rVV10 predicts that GaCl (space group Cmcm) (-0.8% uniaxial strain along [001]) has a strain averaged over the two transverse directions of 0.445 %. SCAN+rVV10 predicts that PbCd5Se6 (space group C2/m) has a ΔEf of -0.59 eV/atom. RPA@r²SCAN predicts that ReTi2Hf (space group Immm, no. 71) has a ΔEf of -0.23 eV/atom. N12 gives NbAs2 (space group C2/m, no. 12) (-1.5% biaxial strain in the (100) plane) an average volume per atom of 16.8 Å3/atom. As measured, unstrained NbAs2 (C2/m) has a volume of 18.01 Å³/atom (295 K, diffraction). DFT-r2SCAN predicts that CdLaSi (space group I41md, no. 109) has a min. optical phonon freq. at Γ (imag. as negative) of 62.46 cm⁻¹. r²SCAN+SOC predicts that Ta4GeSi7 (space group P4mm, no. 99) has a density of states within about 0.4 eV of the Fermi energy of 0.259 states/eV per atom. DFT-HSE06 predicts that InAg2Sr (space group F-43m, no. 216) (remark: doubtful) has a mean Fermi velocity ⟨vF⟩ of 7.077 10⁵ m/s. r²SCAN+rVV10 gives AgZr2Si (space group P4/mmm, no. 123) a density of states within about 0.2 eV of the Fermi energy of 0.716 states/eV per atom and a mean Fermi velocity ⟨vF⟩ of 3.950 10⁵ m/s. DFT-HSE06 predicts that ZnCs2F4 (space group I4/mmm, no. 139) has a calculated electronic band gap of 6.89 eV. DFT-r2SCAN predicts that CuRuHf2 (space group Fm-3m, no. 225) (+1.6% uniaxial strain along [110], other dimensions held) (remark: without LO-TO splitting) has a top zone-centre optical mode of 159 cm⁻¹. B1WC predicts that Mg2BaP2 (space group I4/mmm, no. 139) has a calculated Eg (direct) of 2.091 eV. DFT-PBEsol gives HgSbAs (space group R3m, no. 160) a Debye temperature from elastic wave velocities of 141.0 K. DFT (LDA) predicts that Ba2As (space group I4/mmm, no. 139) has a ΔEf of -0.93 eV/atom. DFT (LDA) predicts that Al2MgSe4 (space group P-42m, no. 111) has a min. optical phonon freq. at Γ (imag. as negative) of 84.07 cm⁻¹. DFT-PBEsol predicts that AlAuCu6 (space group P-6m2, no. 187) has a ΔEf of -0.11 eV/atom. DFT-HSE06 gives LaCaNaF6 (space group P3, no. 143) (-1% biaxial strain in the (0001) plane) a calculated Eg (direct) of 9.750 eV.